Computed values

Formula; Symmetry; Method; Remark; Volume [Å³/atom]; experimental value
Ca₂AuAsO₆; C2/m; r2SCAN; -; 12.2; -
Mn₁₀FeOs; P1; HSE06; -; 10.6; -
Mg₄Au₃Ga; P4/mmm; r2SCAN; -; 17.7; -
TaRh₄Al₅; P4/mmm; MACE-MPA-0 (machine-learned potential); -; 14.1; -
CdHgS2; P-4m2; PBEsol; -; 25.0; -
Sc₄RhPd₂Ag; R-3m; r2SCAN; -; 18.0; -
ordered Hf₀.₅Ti₁.₅Mn; P4/mmm; PET-OMat-S (machine-learned potential); -; 15.4; -
ThCr2Si2-type RbCo₂Se₂; I4/mmm; PET-OMat-S (machine-learned potential); doubtful: it relaxed to a cell whose proportions differ from the given one's by over 8%; 21.2; -
ThS₂; Fm-3m; SevenNet-l3i5 (machine-learned potential); -; 25.2; ThS2 (Pnma): volume = 22.25 Å³/atom (diffraction)
BaCu₂HfSe₄; I222; MACE-MPA-0 (machine-learned potential); -; 27.8; -
ScBN₂; C2/m; PBEsol; -; 9.0; -
V3PO7; R3m; PBEsol; -; 11.5; -
CaZr₄Zn₅; P4/mmm; r2SCAN+D3(BJ); -; 18.9; -
DyCu₂Si₂; I4/mmm; PBEsol; -; 15.3; -
Ta₄Pt; I4/m; EAM (force field); -; 17.8; -
CaSc₄Ga₅; P4/mmm; PBEsol; -; 19.1; -